Computed values

rock-salt TiC (space group Fm-3m), (111) biaxial strain, ε = +3% | MEAM (force field) (remark: without LO-TO splitting) | maximum zone-center phonon frequency (no LO-TO splitting) 692 cm⁻¹
CaMn$_2$SnO$_6$ (space group Amm2) | DFT-r2SCAN | magnetic moment 0.7 Bohr magnetons per atom
ordered Hf$_{0.25}$Ti$_{0.25}$Zr$_{0.5}$O$_2$ (space group I-42m), (110) biaxial strain, ε = -0.75% | DFT-PBE | lowest optical phonon frequency at Γ (imaginary shown as negative) 89.34 cm⁻¹ | mean clamped-ion dielectric constant 5.602 | directionally averaged long-wavelength refractive index 2.367
Ru2NiAg (space group R-3m) | revTPSS | density of electronic states g(E) within roughly 0.2 eV on either side of the Fermi level 1.298 states/eV per atom | average v$_F$ 3.129 10⁵ m/s
zinc-blende ZnTe | B3PW91 | computed lowest direct bandgap 2.544 eV [experiment: band gap 2.25 eV (cubic, 300 K)]
La$_3$LuO$_6$ (space group Pm) | DFT-r2SCAN | formation enthalpy -3.7 eV/atom
Ge2Sb2SeTe4 (space group Cm), -3% biaxial strain in the (010) plane | DFT-PBEsol | volume per atom 28 Å3/atom
Co$_2$PtNiSi$_4$ (space group Pm), (010) biaxial strain, ε = +2% | PET-OMat-S (machine-learned potential) | strain energy 4.853 meV atom⁻¹ | mean in-plane normal stress in the tension-positive convention 3.090 GPa
ordered Zr$_{0.5}$Ti$_{0.5}$O$_2$ (space group P2$_1$/m) | DFT-r2SCAN (remark: doubtful: it includes the strain energy of another functional's geometry) | formation enthalpy -3.5 eV/atom [experiment: ZrTiO4 (Pbcn): formation enthalpy -2024.1 kJ/mol, or -3.4964 eV/atom (298 K)]
Zr$_3$Sc (space group Pm-3m) | DFT-PBEsol | computed bandgap energy 0.0 eV
CuO (space group P4$_2$/mmc) | DFT-PBE | volume per atom 11 Å3/atom [experiment: CuO (C2/c): volume 10.13 Å³/atom (diffraction)]
CrB-type NdGa, (010) biaxial strain, ε = +2% | PET-OMat-S (machine-learned potential) | volume per atom 27 Å3/atom [experiment: unstrained NdGa (Cmcm): volume 26.04 Å³/atom (diffraction)]
ThHg$_2$ (space group P6$_3$/mmc) | DFT-PBEsol | bulk elastic modulus 91 GPa
ordered PbS$_{0.2}$Te$_{0.8}$ (space group I4/mmm), (001) biaxial strain, ε = -1% | DFT-r2SCAN | direction-averaged hole mass m$_h$ (harmonic mean) 0.113 m_0
ordered Hg$_{0.5}$Zn$_{0.5}$S (space group P3m1) | PBEsol+D3(BJ) (remark: doubtful: it includes the strain energy of another functional's geometry) | formation enthalpy -0.5 eV/atom
RhPd (space group P4/mmm), under uniaxial strain of -1.2% in the [110] direction | MACE-MPA-0 (machine-learned potential) | lowest optical phonon frequency at Γ (imaginary shown as negative) 135.5 cm⁻¹